## CaAg4P2 (Cmmm), pressurized to 5 GPa
MACE-MPA-0 (machine-learned potential) results
remark: without LO-TO splitting
top optical phonon: 412 cm-1

## Pb4SnSSe4 (R3m)
PET-MAD-S 1.6 (machine-learned potential) results
energy of formation: -0.63 eV/atom

## BaTiMnSb2O (Pmmm)
HSE06 hybrid DFT results
remark: doubtful: the cells may be in different spin or electronic states, so their differences needn't come from the stated change
largest spin moment on one atom: 4.190 μB

## HgCdZn6Se8 (P-42m)
GGA-PBEsol results
computed smallest direct gap: 0.772 eV

## VWCN (P3m1), -0.8% uniaxial strain parallel to [11-20]
HSE06 hybrid DFT results
computed band gap: 0.00 eV

## Sc3LaAl8 (P3m1)
GGA-PBEsol results
remark: without LO-TO splitting
top optical phonon: 432 cm-1

## RhVO4 (rhodium vanadate) (I4_1md)
HSE06 hybrid DFT results
remark: doubtful: it includes the strain energy of another functional's geometry
energy of formation: -1.70 eV/atom

## Na4AuHCl2 (P2/m)
MACE-MPA-0 (machine-learned potential) results
shear modulus (Hill average): 9.99 GPa
Young's modulus (Hill average): 25.94 GPa
Poisson's ratio (Hill average): 0.298
longitudinal speed of sound in a polycrystal: 3.242 km/s
transverse speed of sound in a polycrystal: 1.738 km/s
elastic Debye temperature: 204.2 K

## Al5As2P3 (R3m), -0.75% biaxial strain in the (0001) plane
r2SCAN meta-GGA results
remark: without LO-TO splitting
top optical phonon: 467 cm-1

## Mo2SSe2Te (P3m1), lattice parameters set to Sn2SSe2Te values
LDA (VWN) results
net moment: 0.33 μB/atom

## wurtzite zinc telluride (P6_3mc), +4.5% uniaxial strain parallel to [0001]
HSE06 hybrid DFT results
computed smallest direct gap: 1.913 eV
experimental value: ZnTe (P63mc): band gap 2.3 eV (nanostructure, micro-photoluminescence of single nanowires at room temperature)

## Na3LiB2F10 (C2/m)
evGW0@r2SCAN results
computed band gap: 12.27 eV

## Cs4Sn4Br5Cl7 (Pm)
rev-vdW-DF2 results
remark: doubtful: the cell and its end members may not have kept one structure
energy of mixing from CsSnBr3 and CsSnCl3 in the Pnma structure: 5.920 meV/atom

## ordered As2Se1.5Te1.5 (Cm), -1% isotropic strain within the (100) plane
r2SCAN+D3(BJ) results
longest distance from Se to its first shell of neighbours: 2.962 Å
strain normal to the (100) plane: 0.840 %

## Au2Zn3 (P-3m1)
PET-MAD-S 1.6 (machine-learned potential) results
volume: 17.3 Å³/atom

## KLaTi2O6 (Imm2)
MACE-MPA-0 (machine-learned potential) results
remark: without LO-TO splitting
top optical phonon: 789 cm-1